Calculated properties

formula & space group & system & functional & result & observed \\
\hline
monoclinic GePN$_3$ & No. 4 & - & derived from HSE06, and from the study of self-trapping (r²SCAN, with the carrier's self-interaction removed), with any spin-orbit correction & computed bandgap with any SOC correction, minus the depth of the hole polaron level 4.21 eV & - \\
orthorhombic ZrTi$_2$N$_4$ & No. 63 & - & DFT (r2SCAN) & ρ 5.56 g cm⁻³; E$_{hull}$ (compound itself excluded from the hull) 12 meV per atom; cohesive energy 6.62 eV per atom; DOS at the Fermi level 0.06 per eV per atom & - \\
tetragonal TiAuGa$_2$ & No. 123 & - & DFT (r2SCAN) & total magnetic moment per atom 0.00 μB/atom & - \\
ScCo & Pm-3m & (110) surface, no spin & DFT (r2SCAN) & surface energy γ 2.04 J/m2 & - \\
orthorhombic HgO & - & - & rev-vdW-DF2 & cell volume per atom 16.9 Å^3/atom & volume 16.07 Å³/atom (diffraction) \\
orthorhombic Lu$_2$Se$_2$S & No. 71 & - & rev-vdW-DF2 & total magnetic moment per atom 0.00 μB/atom & - \\
cubic Lu$_2$MgS$_4$ & No. 227 & H interstitial (H$_{\mathrm{i}}$) & the study of a defect (r²SCAN+rVV10, against HSE06's band edges) & E$_{form}$ (mid-gap Fermi level, growth conditions favoring the defect) 1.43 eV & - \\
Mn6AlGe & C2/m & (111) surface & DFT (r2SCAN) & surface energy γ 1.66 J/m2 & - \\